r²SCAN gives trigonal Al2 C2 Cr1 V3 (No. 156) a B0 of 170 GPa.
r2SCAN+U gives orthorhombic Mg1 O3 V1 (No. 63) a B0 of 120 GPa.
r²SCAN predicts that rhombohedral Cu2 Pt3 (No. 166) has a B0 of 229 GPa.
r²SCAN predicts that monoclinic Co2P (dicobalt phosphide) (No. 6) has a B0 of 223 GPa.
r²SCAN gives TaWMo (I4mm) a B0 of 267 GPa.
r²SCAN predicts that orthorhombic Al2 N3 Y1 (No. 36) has a B0 of 176 GPa.
r²SCAN predicts that orthorhombic Cu1 Ir3 Ti4 (No. 69) has a B0 of 216 GPa.
r²SCAN predicts that orthorhombic B6 C1 Li1 (No. 38) has a B0 of 203 GPa.
r²SCAN gives orthorhombic C1 Mo1 N1 Ta1 (No. 44) a B0 of 359 GPa.
r2SCAN+U predicts that 21R hexagonal perovskite Ba7Ca2Mn5O20 has a B0 of 95 GPa.
r²SCAN gives orthorhombic Ga3 Sc4 Sn1 (No. 25) a B0 of 81 GPa.
r²SCAN gives RbBrO4 (Pnma) a B0 of 17 GPa.
r2SCAN+rVV10 gives C10H9BrClNO2 (P21) a B0 of 16 GPa.
r²SCAN predicts that Gd5Ir2 (C2/c) has a B0 of 64 GPa.
r²SCAN predicts that Y4MgAuZn2 (R-3m) has a B0 of 65 GPa.
r²SCAN predicts that orthorhombic Y3 Zn3 Zr2 (No. 71) has a B0 of 73 GPa.
r²SCAN predicts that Sc2SeS (P63/mmc) has a B0 of 99 GPa.
r²SCAN gives orthorhombic Co2 Mn1 Y2 (No. 71) a B0 of 82 GPa.
r²SCAN predicts that tetragonal Zn1 Zr8 (No. 139) has a B0 of 91 GPa.
r2SCAN+rVV10 gives orthorhombic NbS2 (niobium(IV) sulfide) (No. 63) a B0 of 51 GPa. Experiment gives NbS2 (3-layer polytype, R3m) a bulk modulus of 57 GPa (powder X-ray diffraction in a diamond anvil cell to 14 GPa).
r²SCAN gives tetragonal Pt3 Ta1 Zn2 (No. 123) a B0 of 211 GPa.
r²SCAN predicts that Hf3ZrN4 (P63/mmc) has a B0 of 272 GPa.
r2SCAN+rVV10 predicts that orthorhombic C4H7ClN2Na2O4S (No. 74) has a B0 of 27 GPa.
r2SCAN+rVV10 predicts that triclinic C20H22Ag2F12O4S4 (No. 2) has a B0 of 13 GPa.
r²SCAN predicts that L12 TiZn3 (No. 221) has a B0 of 112 GPa.
r²SCAN gives VNi2P3 (Pmc21) a B0 of 175 GPa.
r²SCAN predicts that tetragonal Nb1 Si2 Ti2 (No. 127) has a B0 of 167 GPa.
r²SCAN gives cubic Cu1 F6 K2 Na1 (No. 225) a B0 of 52 GPa.
r2SCAN+rVV10 gives orthorhombic Ga2Te3 (gallium sesquitelluride) (No. 44) a B0 of 30 GPa.
r²SCAN gives Sm2US5 (Pnma) a B0 of 79 GPa.
r²SCAN predicts that tetragonal Al1 Au2 Ni1 (No. 99) has a B0 of 160 GPa.
r2SCAN+rVV10 gives monoclinic C3H5N4NaO6 (No. 14) a B0 of 21 GPa.